| Crystal | Space group | Method | Calculated bandgap [eV] | experimental value |
|---|---|---|---|---|
| hexagonal C1 F1 K1 O3 Sr1 | P-6m2, hexagonal | r2SCAN | 4.72 | optical gap 6.36 eV (single crystal, UV transmission cut-off wavelength) |
| triclinic Al2 O12 Si4 | P-1, triclinic | r²SCAN+rVV10 | 3.86 | - |